DFT results

Ni2Ga3 in #164 was studied in DFT (PBEsol), where its calculated energy gap equals 0.00 eV.
Within HSE06@PBE, a (010)-oriented Ga3Sb2P surface in #44 (18.7 Å thin film) is found to have a calculated energy gap of 0.82 eV.
Within PBE0, Mg6SbPAs2 in Fmm2 is found to have a calculated energy gap of 2.29 eV.
antifluorite Rb2S was studied in HSE06@PBE, where its calculated energy gap equals 2.87 eV.
Within DFT (PBE), a (010)-oriented CrWB2 surface in #38 (6.1 Å thin film) (remark: doubtful) is found to have a calculated energy gap of 0.00 eV.
Within BLYP, a (100)-oriented GeSi5 surface in #119 (slab thickness 5.9 Å, H-passivated) is found to have a calculated energy gap of 1.68 eV.
Within DFT (PBEsol), WMo3C4 in #44 is found to have a calculated energy gap of 0.00 eV.
Be2SeS in #115 was studied in GLLB-SC, where its calculated energy gap equals 4.03 eV.
Within HSE06 hybrid DFT, a (110)-oriented chalcopyrite CuInSe2 surface in #122 (8.2 Å thin film) is found to have a calculated energy gap of 1.59 eV. In the lab, bulk CuInSe2 (chalcopyrite, I-42d) shows a band gap of 1.05 eV (direct).
Within DFT-LDA, KRb2Bi in #216 is found to have a calculated energy gap of 0.35 eV.
Within HSE06 hybrid DFT, a two-dimensional (2D) nanosheet of beta-Nb3Br8 (N = 2 layers) is found to have a calculated energy gap of 0.32 eV. When bulk Nb3Br8 (layer-dimerized low-temperature phase, R-3m) is measured, the optical gap is 0.37 eV (single crystal, FTIR transmission spectroscopy).
PtAuSn3Ge5 in #1 was studied in DFT (PBEsol), where its calculated energy gap equals 0.00 eV.
a (11-20)-oriented Si3Ge2Sn surface in #156 (slab thickness 6.0 Å, H-passivated) was studied in DFT (PBEsol), where its calculated energy gap equals 1.40 eV.
a (001)-oriented scheelite-type RbTcO4 surface (6.5 Å thin film) was studied in DFT-LDA, where its calculated energy gap equals 3.63 eV.
Within HSE06@PBE, Si3GeSn2 in #44 is found to have a calculated energy gap of 0.75 eV.
Within PBE+D3(BJ), a two-dimensional (2D) nanosheet of In2SeS in #186 (N = 3 layers) is found to have a calculated energy gap of 0.97 eV.
Within r2SCAN meta-GGA, a film, in (001) orientation, of ZnPt (thickness ≈ 7 Å, Hg substituted for the outermost Pt) is found to have a calculated energy gap of 0.00 eV.
Within PW91, SnGe3Te4 in #221 is found to have a calculated energy gap of 0.00 eV.
Within optB88-vdW, a (010)-oriented GeSiO4 surface in #65 (6.1 Å thin film) is found to have a calculated energy gap of 2.41 eV.
The (001) surface of rock-salt LaP in Fm-3m (15.1 Å film) was studied in DFT (PBE), where its calculated energy gap equals 0.00 eV.
Within PBE0@PBE, a (110)-oriented BaZnF4 surface in #36 (4.0 Å thin film) is found to have a calculated energy gap of 8.09 eV.
Within GW (G0W0@PBE), B2PN in #115 is found to have a calculated energy gap of 1.32 eV.
a (10-10)-oriented AlN surface (8.1 Å thin film) was studied in DFT (PBE), where its calculated energy gap equals 2.52 eV. As measured, bulk AlN (2H, P63mc) has a band gap of 6.2 eV (direct).
Within DFT (PBE), a (001)-oriented C54-TiSi2 surface (12.8 Å thin film) is found to have a calculated energy gap of 0.00 eV. As measured, bulk TiSi2 (face-centred orthorhombic, Fddd) has a band gap of 0 eV (a metal, no gap).